Calculated properties

WPt2Ni in I4/mmm | DFT (LDA) | DOS near EF (about ±0.2 eV) 0.704 states/eV per atom | mean Fermi speed 3.421 10⁵ m/s
Pt3Fe2V in P4/mmm, (110) surface plane, t_film = 7.6 Å | DFT (r2SCAN) (remark: doubtful) | DOS near EF (about ±0.2 eV) 0.853 states/eV per atom | spin polarization P close to the Fermi level -34.23 % | largest local spin magnetic moment μ_spin 3.390 μ_B
D022 Pd3V, (100) surface plane, t_film = 7.6 Å | BLYP (remark: not the ground state) | DOS near EF (about ±0.2 eV) 1.239 states/eV per atom | spin polarization P close to the Fermi level 57.25 % | largest local spin magnetic moment μ_spin 1.933 μ_B
Ag3Pt2 in I4/mmm | WC | DOS near EF (about ±0.2 eV) 0.499 states/eV per atom
Pd3Co in I4/mmm | DFT (r2SCAN) | DOS near EF (about ±0.2 eV) 0.971 states/eV per atom | mean Fermi speed 3.353 10⁵ m/s | spin polarization P close to the Fermi level -66.03 % | largest local spin magnetic moment μ_spin 2.229 μ_B; vs experiment: Pd3Co (alloy, Fm-3m): ordered moment 2 μB (for Co, neutron diffuse scattering)
Al2Ni3PdHf2 in P3m1 | r2SCAN+rVV10 | DOS near EF (about ±0.2 eV) 0.558 states/eV per atom
Hf4C3N in P4/mmm | DFT (r2SCAN) | DOS near EF (about ±0.2 eV) 0.165 states/eV per atom
In2Pt in I4/mcm, (101) surface plane, t_film = 6.4 Å | hybrid DFT (HSE06) | DOS near EF (about ±0.2 eV) 0.411 states/eV per atom
AlCuCoRu in F-43m | DFT (r2SCAN) | DOS near EF (about ±0.2 eV) 0.885 states/eV per atom | mean Fermi speed 2.871 10⁵ m/s | spin polarization P close to the Fermi level -72.58 % | largest local spin magnetic moment μ_spin 1.485 μ_B
Zr2ScMg in P4mm, (110) surface plane, t_film = 6.7 Å | hybrid DFT (HSE06) | DOS near EF (about ±0.2 eV) 0.930 states/eV per atom
AuPd3Cr in C2/c | MS1 (remark: not the ground state) | DOS near EF (about ±0.2 eV) 0.789 states/eV per atom | spin polarization P close to the Fermi level 40.71 % | largest local spin magnetic moment μ_spin 3.369 μ_B
SrNiGe2 in Cmmm, (100) surface, 6.2 Å film | DFT-PBEsol | DOS near EF (about ±0.2 eV) 0.562 states/eV per atom